GaAlAs2 [P3m1], Mg substituting for Al (site 2 of 2), 1 in 8 / PET-MAD-S 1.6+D3(BJ) (machine-learned potential) / substitution energy 0.55 eV
Au₃TaS₂Te₂ [No. 35], niobium-on-tantalum substitution, at a (010) biaxial strain of -0.8% (ordered structure's axes), site fraction 1/4 / LDA / lattice constant a 8.106 Å / lattice constant b 8.745 Å / lattice constant c 5.881 Å / mean distance from the doped site to its 2 nearest neighbours 2.327 Å / change in volume per atom -0.086 %
SnSiGe₂ [No. 122], (110) face, d_slab = 10.3 Å, hydrogen termination / PBEsol / ionization potential 4.46 eV
B20 NiSi [P213], (001) surface, 6.7 Å film / MACE-MPA-0 (machine-learned potential) / surface energy 1.25 J/m²
β-Sn₃N₄, (0001) face, film thickness 6.9 Å / PBE+D3 (remark: doubtful: it includes the strain energy of another functional's geometry) / surface energy 1.65 J/m²
SnSiS₄ [No. 115], neutral sulfur vacancy (next to 2 Sn), cell size N_atoms = 24 / PBE+D3(BJ) / mean outward shift of the defect site's first shell of neighbours -0.241 Å / largest shift of a host atom 0.246 Å
Si5C4Ge [Imm2], B substituting for C (site 1 of 2), 25% B / LDA / density of states within about 0.4 eV of the Fermi level 0.090 states/eV per atom
HfTiGeSi3 [C2], (100) surface, 6.4 Å film / SevenNet-l3i5 (machine-learned potential) / surface energy 1.49 J/m²
KAgNa₂Ti₂O₆ [No. 5] / AM05 / volume 14.1 Å³ per atom
YScInN₃ [No. 10] / r2SCAN0 / calculated band gap 3.19 eV
InGaSe₂ [No. 164], sheet, 1-layer-thick film / rev-vdW-DF2 (remark: doubtful) / electron affinity 4.75 eV
BaZnF₄ [No. 36], (010) face, film thickness 14.6 Å / SevenNet-0 (machine-learned potential) / surface energy 0.29 J/m²
TiCl₄ [No. 13] / PBE+D3(BJ) / formation energy -1.68 eV per atom
W₂S₃Se [No. 156], neutral tungsten vacancy (next to 3 S and 3 Se), 24-atom cell, chemical potentials of the pure elements / TPSS (remark: doubtful: it includes the strain energy of another functional's geometry) / formation energy 5.26 eV
Sc3InN4 [R-3m] / PBE / lattice constant a 3.240 Å / lattice constant c 31.45 Å / density 5.328 g/cm³ / mean distance to the nearest neighbour 2.270 Å / shortest distance between two atoms 2.249 Å
wurtzite AlN [No. 186], (11-20) face, film thickness 4.7 Å / HSE06@PBE / calculated smallest direct gap 3.237 eV [experimental value: bulk AlN (2H, P63mc): band gap 6.2 eV (direct)]
W₅S₆Se₄ [No. 8], sheet, 2 monolayers / PBE+D3(BJ) (remark: doubtful) / mean electron effective mass 0.65 electron masses
t-ZrO₂, (100) face, film thickness 9.1 Å / LDA / ionization potential 5.44 eV
MgZn₃S₄ [No. 156], arsenic-on-sulfur substitution (site 2 of 4), doped with 6.25% arsenic / HSE06 / calculated widest gap near the Fermi level 2.578 eV / calculated gap between filled and empty levels 0.000 eV [experimental value: Zn0.75Mg0.25S (alloy, P63mc): band gap 3.95 eV (film, 300 K, optical transmission)]
Sn2S3Se [Pm], sheet, 3 layers / GLLB-SC / calculated smallest direct gap 1.752 eV
Cr [No. 229], (001) face, film thickness 8.5 Å / r²SCAN (remark: doubtful) / work function 4.02 eV [experimental value: Cr (Im-3m): work function 4.5 eV (in vacuum)]
PtNi₂ [No. 139] / PET-OMat-S (machine-learned potential) / formation energy -0.04 eV per atom
InAl₂P₂As [No. 156] / PBEsol / formation energy -0.40 eV per atom
AlSb [F-43m] / PBEsol / volume 29.3 Å³ per atom [experimental value: volume 28.86 Å³/atom (diffraction)]
ScNbC₂ [No. 166] / AM05 (remark: doubtful: it includes the strain energy of another functional's geometry) / formation energy -0.71 eV per atom
Ni [Fm-3m], (001) surface, 5.2 Å film / revPBE / net magnetic moment 0.72 μB per atom
Sr₄HfZrO₈ [No. 10] / PBE / mean distance from Hf to its 6 nearest neighbours 2.142 Å / mean distance from Zr to its 6 nearest neighbours 2.156 Å
chalcopyrite-type LiPN₂, neutral nitrogen vacancy, cell size N_atoms = 32 / HSEsol (remark: doubtful) / calculated widest gap near the Fermi level 1.362 eV
wurtzite ZnO [No. 186], (10-10) face, film thickness 11.4 Å / PBEsol / ionization potential 5.75 eV [experimental value: ionisation energy 8 eV ((10-10) face)]
CaI₂ [No. 58], (001) face, film thickness 6.8 Å / r²SCAN / mean distance to the nearest neighbour 3.040 Å / distance between the film's outermost nuclei 4.763 Å / shortest distance between two atoms 3.029 Å
TiTaSi₄ [No. 38], (010) face, film thickness 7.1 Å / AM05 / density of states within about 0.2 eV of the Fermi level 0.446 states/eV per atom
Ge₂Sb₂Te₅ [No. 8], (010) face, film thickness 12.0 Å / PBEsol / ionization potential 4.57 eV